## DyTaO₄ (P2/c, #13)
r2SCAN shifted to the HSE06 gap results
remark: 4f levels left out
direct absorption onset at α = 1 μm⁻¹: 6.12 eV
theoretical onset energy in excess of the band gap E_g: 0.44 eV
direct absorption onset at α = 10 μm⁻¹: 6.35 eV
absorption coefficient at 589 nm from direct transitions: 0.00 per μm
theoretical maximum power conversion efficiency of a 0.5 μm thick solar cell from direct absorption: 0.0 %

## K₂PdBr₄ (P4/mmm, #123)
DFT-HSE06 results
theoretical direct band gap: 2.52 eV
theoretical E_g (with SOC): 2.41 eV
experimental value: optical gap 1.82 eV (single crystal, 8 K, optical absorption)

## Sr₂AgAs (Fm3̄m, #225)
r2SCAN+rVV10 results
average electron effective mass: 0.16 m0

## Mn3Pt (P-4m2)
DFT-r2SCAN results
volume-normalized absorption cross section of a small nanosphere in water (400–700 nm): 12 μm²/μm³
volume-normalized absorption cross section of a small nanosphere in water (700–1350 nm): 4.8 μm²/μm³